r2SCAN-L run on ZrSiC₂ in P3m1, In-for-Zr substitution, 1 in 9 finished: computed largest gap near EF = 0.722 eV, computed E_gap (HOMO-LUMO) = 0.000 eV
DD-PBE0 run on Zn₄Cd₂STe₅ in P1, neutral S-on-Te antisite (site 4 of 5), 24-atom cell finished: computed largest gap near EF = 1.508 eV, computed E_gap (HOMO-LUMO) = 1.508 eV
HISS run on Li6PO5Br in F-43m, neutral O vacancy (6-fold site), 52-atom cell finished: computed largest gap near EF = 4.656 eV, computed E_gap (HOMO-LUMO) = 3.557 eV
r2SCAN0 run on Mo2S3Se in R3m, As substituting for Se (site 1 of 2), 1 in 6 (remark: doubtful: the run may have ended in a false, metastable or unconverged electronic or spin state) finished: computed largest gap near EF = 0.677 eV, computed E_gap (HOMO-LUMO) = 0.000 eV, total magnetization of the cell = 0.500 Bohr magnetons, largest atomic spin magnetic moment = 0.148 Bohr magnetons; vs experiment: Mo2S3Se (alloy, P63/mmc): optical gap 1.79 eV (1 layer, photoluminescence)